| crystal | symmetry | system | method | remark | result | experiment |
|---|---|---|---|---|---|---|
| Al2GaP3 | Cmc21 | - | B3LYP | - | computed electronic band gap 3.04 eV | - |
| Na6OTe2 | P-3m1 | - | DFT (PBEsol) | - | VRH shear modulus G 16.23 GPa; Young's modulus E in the Hill approximation 40.38 GPa; elastic constant C11 48.86 GPa; elastic constant C12 15.49 GPa; elastic constant C13 16.69 GPa | - |
| SrPbF6 | Fm-3m | - | r2SCAN+SOC | doubtful | mh* (harmonic average over directions) 5.990 mₑ | - |
| Ga6P2As3Sb | P-4m2 | +3% biaxial strain in the (001) plane, other dimensions held | hybrid DFT (HSE06) | - | computed electronic band gap 0.87 eV | - |
| TiRu4Al3 | P4/mmm | - | DFT-LDA | doubtful: it includes the strain energy of another functional's geometry | formation energy from the elements -0.68 eV per atom | - |
| AlAgS2 | P63/mmc | - | hybrid DFT (HSE06) | - | computed electronic band gap 2.60 eV | AlAgS2 (I-42d): band gap 3.13 eV (single crystal, room-temperature gap) |
| Au4Pd2Sr | I4/mmm | - | PET-MAD-S 1.6 (machine-learned potential) | - | formation energy from the elements -0.43 eV per atom | - |
| K2SeS | P63mc | +4.5% biaxial strain in the (0001) plane | MACE-MPA-0 (machine-learned potential) | - | E_strained − E_unstrained 16.07 meV atom⁻¹; mean biaxial stress (tension positive) 1.626 GPa | - |
| Sn2SeS3 | R-3m | - | r2SCAN+rVV10 | - | volume 24.2 A^3/atom | - |
| NbTaZr2Ge2 | Immm | - | DFT (PBEsol) | - | elastic Debye temperature θD 340.6 K | - |
| Si7C | P-4m2 | -2.4% biaxial strain in the (110) plane | DFT (PBEsol) | without LO-TO splitting | highest-frequency Γ mode without LO–TO splitting 572 cm⁻¹ | - |
| AlGa2N2P | Imm2 | +2.4% biaxial strain in the (001) plane | DFT (r2SCAN) | - | volume 14.0 A^3/atom | - |
| NiFeNbSi2 | I-4m2 | - | r2SCAN+rVV10 | - | volume 12.7 A^3/atom | - |
| In7As2P5 | R3m | - | DFT (r2SCAN) | - | formation energy from the elements -0.38 eV per atom | - |
| InV2 | I4/mmm | +3% uniaxial strain along [001] | DFT (PBEsol) | - | phonon-limited basal-plane resistivity at room temperature 12.19 μΩ·cm; phonon contribution to the c-axis resistivity at room temperature 84.78 μΩ·cm; electron-phonon coupling constant λ 0.270; mean free path of electrons at room temperature 7.292 nm | - |
| ZnLi2SiS4 | Pmn21 | - | DFT (r2SCAN) | - | formation energy from the elements -1.19 eV per atom | - |
| Pb2Si | P3m1 | - | WC | - | volume 33.0 A^3/atom | - |
| VWCN | P3m1 | +1.6% uniaxial strain along [11-20], other dimensions held | hybrid DFT (HSE06) | - | computed electronic band gap 0.00 eV | - |
| ScCuCoGa | F-43m | on the lattice of ScIrCoGa | hybrid DFT (HSE06) | without LO-TO splitting | highest-frequency Γ mode without LO–TO splitting 294 cm⁻¹ | - |
| ZnCN2 | I-4m2 | - | DFT (r2SCAN) | - | mh* (harmonic average over directions) 0.835 mₑ | - |
| ClF5 | Cmc21 | - | PET-OMAD-S+D3(BJ) (machine-learned potential) | doubtful: it relaxed to a cell whose proportions differ from the given one's by over 8%; without LO-TO splitting | highest-frequency Γ mode without LO–TO splitting 738 cm⁻¹ | - |
| Nb4C3 | I4/mmm | - | DFT (r2SCAN) | - | formation energy from the elements -0.65 eV per atom | - |
| ZrMoN | P4/nmm | - | hybrid DFT (HSE06) | - | elastic constant C33 462.0 GPa; elastic constant C44 125.9 GPa; VRH Poisson's ratio 0.258; polycrystalline longitudinal sound velocity 7.524 km s⁻¹; polycrystalline transverse sound velocity 4.295 km s⁻¹; elastic Debye temperature θD 600.5 K | - |
| Sb4Se4TeS | P2/m | -1% biaxial strain in the (001) plane | MACE-MPA-0+D3(BJ) (machine-learned potential) | - | frequency of the lowest Γ-point optical mode (negative values denote imaginary frequencies) 43.44 cm⁻¹ | - |